We ran PET-OMAD-S (machine-learned potential) on HfMoN2 (space group P-6m2) (at 5 GPa) and found that its atomic volume is 10.5 Å³/atom. We ran PBEsol on HfTiO4 (space group Pmma) (Pmma order with 100% unlike pairs) and found that its atomic volume is 18.5 Å³/atom. We ran PBE on MoReO$_6$ (space group P4/mmm) (7.5 GPa) and found that its atomic volume is 13.4 Å³/atom. We ran PBE on HgLiC$_{12}$ (space group P6/mmm) (remark: doubtful) and found that its atomic volume is 13.9 Å³/atom. We ran PET-OMat-S (machine-learned potential) on ordered Sn$_{0.3125}$Ge$_{0.6875}$ (space group Pm) (+1.6% isotropic strain within the (001) plane) and found that its atomic volume is 28.5 Å³/atom. We ran PBE+D3(BJ) on TiCl$_4$ (space group P2/c) and found that its atomic volume is 24.8 Å³/atom. In the lab, TiCl4 (P21/c) shows a volume of 29.62 Å³/atom (150 K, diffraction). We ran PET-OMat-S+D3(BJ) (machine-learned potential) on TiSn3S7Se (space group P3m1) and found that its atomic volume is 22.1 Å³/atom. When Hf$_3$GeO$_8$ (space group Cmmm) (9 GPa) is calculated with r2SCAN, the atomic volume is 9.9 Å³/atom. We ran PBE on Sn$_2$MnCuHo (space group P4/nmm) and found that its atomic volume is 21.1 Å³/atom. We ran PBE on PbRuBa$_2$O$_6$ (space group P4/mmm) and found that its atomic volume is 15.3 Å³/atom. When InI$_3$ (space group P2$_1$/c) is calculated with PET-OMAD-S+D3(BJ) (machine-learned potential), the atomic volume is 37.3 Å³/atom. When Rh$_3$Si$_2$ (space group P-3m1) (+2% isotropic strain within the (0001) plane) is calculated with r2SCAN, the atomic volume is 14.0 Å³/atom. We ran PBEsol on ordered InP$_{0.8}$Sb$_{0.2}$ (space group I-4) and found that its atomic volume is 27.0 Å³/atom. We ran PBE on SrZrO2Se (space group P4/mmm) and found that its atomic volume is 19.4 Å³/atom. We ran PBEsol on Ni$_2$CoSi$_6$ (space group Immm) and found that its atomic volume is 12.7 Å³/atom. We ran PBE on KNa2SbBr6 (space group P4/m) and found that its atomic volume is 37.9 Å³/atom. We ran MACE-MPA-0 (machine-learned potential) on Cr$_2$CuAgSe$_4$ (space group Cm) (+2% isotropic strain within the (001) plane) and found that its atomic volume is 21.1 Å³/atom. When MgH2 (space group Pnma) is calculated with PBEsol, the atomic volume is 8.1 Å³/atom. Measurements on MgH2 (P42/mnm) find a volume of 10.27 Å³/atom (diffraction). When W$_3$GeSi$_5$ (space group Cm) (ε_[010] = +1.5%, uniaxial) is calculated with r2SCAN, the atomic volume is 13.9 Å³/atom. When PdPtNi$_2$ (space group Pmmm) is calculated with EAM (force field), the atomic volume is 12.8 Å³/atom. We ran PBEsol on ordered Ta$_{0.25}$Nb$_{0.75}$P (space group Pmm2) (+2.4% isotropic strain within the (010) plane) and found that its atomic volume is 16.0 Å³/atom. When VTiGe$_2$Si$_2$ (space group F222) (ε_[100] = -0.8%, uniaxial) is calculated with PBE, the atomic volume is 14.4 Å³/atom. When AgHf$_2$ (space group I4/mmm) (1.5 GPa) is calculated with RPBE, the atomic volume is 21.1 Å³/atom. We ran PBEsol on AlSb (space group P6$_3$/mmc) and found that its atomic volume is 28.0 Å³/atom. When AlSb (F-43m) is measured, the volume is 28.86 Å³/atom (diffraction). We ran PBEsol on In$_2$Cu$_2$S$_3$Se (space group C2) (ε_[010] = +0.5%, uniaxial) and found that its atomic volume is 21.5 Å³/atom. We ran WC on cubic CaF$_2$ (-1% isotropic strain within the (001) plane) and found that its atomic volume is 13.2 Å³/atom. Experiment gives unstrained CaF2 (Fm-3m) a volume of 13.50 Å³/atom (100 K, diffraction). We ran GFN1-xTB (tight binding) on ordered Si$_{0.5}$Ge$_{0.5}$ (space group P3m1) and found that its atomic volume is 23.2 Å³/atom. When Sr2TiPbO6 (space group I4/m) is calculated with SevenNet-l3i5+D3(BJ) (machine-learned potential), the atomic volume is 13.4 Å³/atom. When ordered Ge$_{0.25}$Si$_{0.75}$O$_2$ (space group C2) (-1% isotropic strain within the (001) plane) is calculated with MACE-MPA-0 (machine-learned potential), the atomic volume is 15.4 Å³/atom. We ran MACE-MPA-0 (machine-learned potential) on CuFeP (space group P-62m) and found that its atomic volume is 11.7 Å³/atom. When ordered Cd$_{0.5}$Hg$_{0.5}$Se (space group P3m1) (-4.5% isotropic strain within the (11-20) plane) is calculated with PBE+D3, the atomic volume is 28.4 Å³/atom. When cubic PbCsBr$_3$ is calculated with PET-OMAD-S (machine-learned potential), the atomic volume is 40.5 Å³/atom. In the lab, it shows a volume of 40.45 Å³/atom (diffraction).